First-principles data

DFT-PBEsol predicts that the (11-20) facet of NiAl3 (nickel trialuminide) (#166) (film 4.2 angstroms in thickness) has a N(E) within ~0.2 eV of EF of 0.630 states/eV per atom.
DFT-HSE06 gives a neutral vacant Al site (Va_Al) (next to 1 Al and 3 Se) in ordered AlSe0.5S0.5 (#187) (supercell size: 32 atoms) a theoretical gap between the highest occupied and lowest unoccupied levels of 0.000 eV.
PET-OMat-S (machine-learned potential) gives a neutral vacant C site (Va_C) (site 2 of 2) in Ti4C3N (#166) (32-atom cell, chemical potentials of the pure elements) a defect formation energy of 0.96 eV.
EAM (force field) gives the (0 1 0) facet of Al4Cu (#71) (film 7.7 angstroms in thickness) a specific surface energy of 1.09 J m-2.
MACE-MPA-0 (machine-learned potential) gives a neutral vacant O site (Va_O) (site 2 of 3) in ordered Sn0.25Ge0.75O2 (#65) (24-atom cell, chemical potentials of the pure elements) a defect formation energy of 4.21 eV.
DFT (LDA) gives FeB-type HfSi (Pnma) a volume per atom of 16.4 Å3/atom. Experimentally, it has a volume of 16.97 Å³/atom (diffraction).
DFT-PBEsol gives a neutral vacant O site (Va_O) (next to 1 Ga and 3 Zn) in AlZnGaO4 (#160) (28-atom cell, chemical potentials of the pure elements) a defect formation energy of 3.62 eV.
DFT-PBE gives Li4Zn4AsP3 (P-43m) a harmonic mean of the directional hole effective masses of 0.194 mₑ and a mixing enthalpy with respect to F-43m LiZnP and F-43m LiZnAs of 3.902 meV per atom.
HSE06@PBE predicts that a freestanding sheet of HfSSe (#156) (5 layers thick) has an EA of 4.77 eV.
DFT-PBEsol predicts that the (11-20) facet of hexagonal tungsten mononitride (#187) (film 10.0 angstroms in thickness) has a specific surface energy of 2.07 J m-2.
DFT-r2SCAN gives N substituting for O in a sheet of Tl2O (11.1% N) an EA of 4.06 eV.
DFT-PBE gives Sr incorporated on the K sublattice (Sr_K) (site 1 of 4) in BiK6SbS8 (#8) (doped with 16.7% strontium) a net spin magnetic moment per cell of 1 Bohr magnetons and a maximum spin magnetic moment on a single atom of 0.149 Bohr magnetons.
DFT-PBE predicts that ordered Mg0.5Zn0.5Ge2O5 (#38) has a transverse sound velocity vt of the polycrystalline aggregate of 3.638 km s⁻¹ and a θD^el of 543.6 K.
DFT-PBE predicts that CdAl2 (#139) has a cell parameter a of 3.038 Å, a unit-cell parameter c of 12.32 Å, a crystallographic density Dx of 4.860 g cm⁻³, a mean nearest-neighbour (NN) spacing of 2.892 Å and a closest atom–atom distance of 2.820 Å.
DFT-r2SCAN predicts that Si (elemental silicon) has a compression modulus of 98 GPa. When it is measured, the bulk modulus is 100 GPa (cubic).
DFT (LDA) gives a freestanding sheet of rhombohedral chromic bromide (2 layers thick) an IP of 6.21 eV.